GaP, at 1.5 GPa | MS2 | direction-averaged hole mass m_h (harmonic mean): 0.237 m_0; vs lab value: GaP (F-43m) at ambient pressure: hole mass = 0.6 m_e (weighted average)
ordered Sc0.5In0.5N (space group P4/mmm, No. 123) | PBE | modulus of rigidity (Hill average): 111.6 GPa | Young's modulus E in the Hill approximation: 276.9 GPa | highest Γ-point phonon frequency of the simulation cell: 493.1 cm-1 | Hill-averaged Poisson ratio: 0.240 | longitudinal wave speed c_L in a polycrystal: 7.173 km s⁻¹ | aggregate shear-wave velocity V_S: 4.193 km s⁻¹
B3 ZnO, -3% strain applied along the [111] axis | revPBE | strain energy per atom: 5.896 meV atom⁻¹ | uniaxial stress σ (positive in tension): -4.707 GPa
Mo2CSi (space group P-6m2) | SevenNet-l3i5 (machine-learned potential) (remark: without LO-TO splitting) | ω_max(Γ): 463 cm-1
Na2Te (space group Fm-3m) | r2SCAN | average volume per atom: 32.2 Å³ per atom; vs lab value: volume = 32.42 Å³/atom (diffraction)
alpha-AlH3, (10-10) in-plane biaxial strain of +1% | PBE | strain energy per atom: 0.472 meV atom⁻¹ | average in-plane normal stress (+ tensile, − compressive): 0.838 GPa
LaZn (space group Pm-3m, No. 221) | PET-OMAD-S (machine-learned potential) | average volume per atom: 24.9 Å³ per atom; vs lab value: volume = 26.37 Å³/atom (diffraction)
SrPd2P2 (space group I4/mmm) | LDA | formation energy: -0.92 eV atom⁻¹
CoTe (space group P63/mmc, No. 194) | PBEsol | ρ(300 K): 18.3 uOhm cm
ordered In0.5Al0.5N (space group R3m, No. 160), (0001) in-plane biaxial strain of -1.5% | PBEsol | longitudinal wave speed c_L in a polycrystal: 7.032 km s⁻¹ | aggregate shear-wave velocity V_S: 3.670 km s⁻¹ | Debye temperature (elastic): 525.1 K
V2CN (space group P-6m2, No. 187) | r2SCAN | lowest optical-branch frequency at the BZ center (negative for an imaginary mode): 301.8 cm-1 | phonon-limited basal-plane resistivity at 300 K: 28.77 uOhm cm | phonon contribution to the c-axis resistivity at 300 K: 7.802 uOhm cm | e-ph coupling constant: 0.478 | electronic mean free path at T = 300 K: 5.640 nm
CsCl-type RuAl, at 12 GPa | PBEsol (remark: without LO-TO splitting) | ω_max(Γ): 354 cm-1